First-principles data

Within DFT-PBEsol, AgAs₄BC₄ (space group P4̄3m) is found to have a lowest optical phonon at the zone centre (negative if imaginary) of -44.03 cm⁻¹, a mean electronic relative permittivity of 4.145, an onset of strong absorption (10 per μm) of 2.629 eV, a reflectance at 589 nm of 21.86 %, a refractive index at 589 nm of 2.756 and an extinction coefficient at 589 nm of 0.000. Ta₄Zr (space group Fmmm) was studied in DFT-PBEsol, where its density of states within about 0.2 eV of the Fermi level equals 1.438 states/eV per atom. AgIn₆Ni₂Pd (space group Pm) was studied in SevenNet-0 (machine-learned potential), where its formation energy equals -0.2 eV per atom. Al₄As₅In₂Sb (space group P3m1) (+0.5% biaxial strain in the (0001) plane) was studied in DFT-PBEsol, where its volume equals 26 Å³ per atom. Cs₂NaO₄Sb (space group I4̄) (at 0.5 GPa) was studied in DFT-HSE06, where its theoretical smallest direct gap equals 4.544 eV. MoNi₂S₂Se₄ (space group P3m1) (on the lattice of V2MoS2Se4) was studied in r2SCAN+rVV10, where its reflectance at 589 nm equals 32.56 %, its refractive index at 589 nm equals 2.905, its extinction coefficient at 589 nm equals 1.407, its refractive index at 193 nm equals 1.467 and its extinction coefficient at 193 nm equals 1.899. Within DFT-PBEsol, V5CuC2 (space group Immm) (on the lattice of V5AuC2) is found to have a density of states within about 0.2 eV of the Fermi level of 0.788 states/eV per atom. TiCoCuNi (space group F-43m) (on the lattice of TiCoCuAl) was studied in r2SCAN+SOC (remark: doubtful), where its magnetic moment equals 0.3 μB per atom. F₆NO₂Sb (space group Cmmm) (at 4 GPa) was studied in r2SCAN+D3(BJ), where its median energy of the optical transitions equals 11.74 eV. Within DFT-HSE06, ZnS (space group Cmcm) is found to have a theoretical band gap of 1.2 eV. In the lab, ZnS (sphalerite, F-43m) shows a band gap of 3.67 eV. Within DFT-r2SCAN, FrNaRbSb (space group P3̄m1) is found to have a volume of 45 Å³ per atom. Within r2SCAN-L, Cd₃Hg₂Te₆Zn (space group Cm) (+3% biaxial strain in the (001) plane) is found to have a theoretical smallest direct gap of 0.279 eV. Fe₅Ni₄Pt₄ (space group I4/m) (at 8 GPa) was studied in BEEF-vdW, where its theoretical band gap equals 0.0 eV. Within DFT-PBEsol, Ag₃MnZn₄ (space group P4/mmm) is found to have a magnetic moment of 0.3 μB per atom. Within DFT-HSE06, rock-salt GaP (space group Fm-3m) is found to have a bulk modulus of 102 GPa. Measurements on GaP (F-43m) find a bulk modulus of 88.7 GPa. NbAg2 (space group P6/mmm) (+3.38% shear strain between [0001] and [1-100]) was studied in optPBE-vdW, where its theoretical band gap equals 0.0 eV. Within HISS+SOC, AlGa₂LuNi₄ (space group R3̄m) is found to have a theoretical band gap of 0.0 eV. Within DFT-PBEsol, Ba₂IrNbO₆ (space group Fm3̄m) (remark: doubtful) is found to have a hole mass (harmonic mean over directions) of 1.658 m_e. FeRh₂Se₄ (space group P1̄) was studied in PET-OMat-S (machine-learned potential), where its volume equals 19 Å³ per atom. Within r2SCAN+D3(BJ), C₁₂H₁₆NiO₂S₈ (space group P1̄) (at 4 GPa) is found to have a lowest optical phonon at the zone centre (negative if imaginary) of 65.20 cm⁻¹. Within DFT-PBEsol, Mo₅V₃ (space group Im3̄m) is found to have a bulk modulus of 254 GPa. CoMn (space group P3̄m1) was studied in DFT-HSE06, where its density of states within about 0.4 eV of the Fermi level equals 0.220 states/eV per atom, its spin polarisation near the Fermi level equals -1.81 % and its largest spin moment on one atom equals 3.974 μB. Within DFT-PBEsol, Cl₆GaY (space group R3̄) (on the lattice of BiGaCl6) (remark: doubtful) is found to have a hole mass (harmonic mean over directions) of 1.038 m_e. Within DFT-PBEsol, FeIr₂V (space group Pmmm) (remark: without LO-TO splitting) is found to have a highest zone-center phonon of 266 cm⁻¹.